DFT results

BaSiO3 in R-3m was studied in HSE06, where its theoretical direct gap E_g,dir equals 5.688 eV, its VRH shear modulus G equals 94.45 GPa, its Young's modulus E in the Hill approximation equals 233.5 GPa, its elastic tensor component C11 equals 272.7 GPa, its elastic tensor component C12 equals 98.36 GPa and its elastic tensor component C13 equals 42.19 GPa.
Within rVV10, C14H12O8S4 in P-1 (+2.4% uniaxial strain along [100]) is found to have a theoretical direct gap E_g,dir of 0.793 eV.
TiSi2O6 in C2 was studied in LDA, where its theoretical direct gap E_g,dir equals 4.532 eV.
Within LC-ωPBE, 10H-ZnS is found to have a theoretical direct gap E_g,dir of 8.214 eV. When ZnS (sphalerite, F-43m) is measured, the band gap is 3.7 eV (0 K).
Xe in P63/mmc (-1.2% biaxial strain in the (0001) plane) was studied in HISS, where its theoretical direct gap E_g,dir equals 7.848 eV. As measured, unstrained Xe (Fm-3m) has a band gap of 9.3 eV (exciton series limit in absorption and reflection).
Within HLE17, Ag4SeF2 in I4/mmm is found to have a theoretical direct gap E_g,dir of 2.800 eV.
Within PBEsol, Ga2MgO4 in Pnma (+1.12% shear deformation between [100] and [010]) is found to have a theoretical direct gap E_g,dir of 3.044 eV.
Within r2SCAN, Hg2Cd2Te3S in P1 is found to have a theoretical direct gap E_g,dir of 0.288 eV.
Os2Sb2TeS in P-1 (-3.6% strain along [010], no Poisson relaxation) was studied in HSE06, where its theoretical direct gap E_g,dir equals 1.445 eV.
Within HSE06+D3(BJ), C5H5ClIAs in P21/m is found to have a theoretical direct gap E_g,dir of 3.270 eV and a hole conductivity effective mass (directional harmonic mean) of 2.748 m₀.
Within DD-r²SCANH, 2H-ScCuO2 in P63/mmc is found to have a theoretical direct gap E_g,dir of 4.051 eV. Experimentally, ScCuO2 (3-layer polytype, R-3m) has an optical gap of 3.88 eV (powder, UV-vis absorption spectra).
W2BiNaO8 in C2/m was studied in sX-LDA, where its theoretical direct gap E_g,dir equals 3.946 eV. Measurements on W2BiNaO8 (alloy, I41/a) find a band gap of 3.5 eV (300 K, optical transmission).
C8H6ClN in P-1 was studied in r²SCANh, where its theoretical direct gap E_g,dir equals 4.551 eV.
Within DD-r²SCANH, NbOI2 in C2/m (on the lattice of NbOBr2) is found to have a theoretical direct gap E_g,dir of 1.553 eV.
Al2In3PSb4 in C2 (+3% equibiaxial strain in (001)) was studied in HSE06, where its theoretical direct gap E_g,dir equals 0.724 eV, its hole conductivity effective mass (directional harmonic mean) equals 0.116 m₀, its ΔE vs. the undeformed cell equals 15.58 meV atom⁻¹ and its mean in-plane stress (negative in compression) equals 2.663 GPa.
cuprite (Cu2O) (+4.5% shear deformation between [110] and [001]) was studied in BLYP, where its theoretical direct gap E_g,dir equals 0.606 eV. In the lab, unstrained Cu2O (Pn-3m) shows a band gap of 2.1 eV (direct).
Within HSE06+D3, CH3Cl in Cmc21 (at 4.5 GPa) is found to have a theoretical direct gap E_g,dir of 7.596 eV.
fcc Ar in Fm-3m was studied in LDA, where its theoretical direct gap E_g,dir equals 8.163 eV. Experimentally, it has a band gap of 14.2 eV (exciton series limit in absorption and reflection).
CI4 in I-42m (uniaxial [110] strain of -0.8%) was studied in r²SCAN+D4, where its theoretical direct gap E_g,dir equals 1.375 eV.
Kr in Im-3m was studied in evGW@r²SCAN, where its theoretical direct gap E_g,dir equals 12.61 eV. Experimentally, Kr (solid, Fm-3m) has a band gap of 11.61 eV.
ilmenite-type ZnGeO3 in R-3 (-1.5% equibiaxial strain in (11-20)) was studied in HSE06, where its theoretical direct gap E_g,dir equals 4.648 eV and its median optical excitation energy equals 12.41 eV.
Within HSE06, La2C2As4ClF in Pm is found to have a theoretical direct gap E_g,dir of 1.543 eV.
Within HSE12s, Mg3BN3 in P4/mmm (+0.5% uniaxial strain along [001]) is found to have a theoretical direct gap E_g,dir of 1.678 eV.
Sn3Pb3Se5Te in P3m1 was studied in r²SCAN+rVV10, where its theoretical direct gap E_g,dir equals 0.166 eV.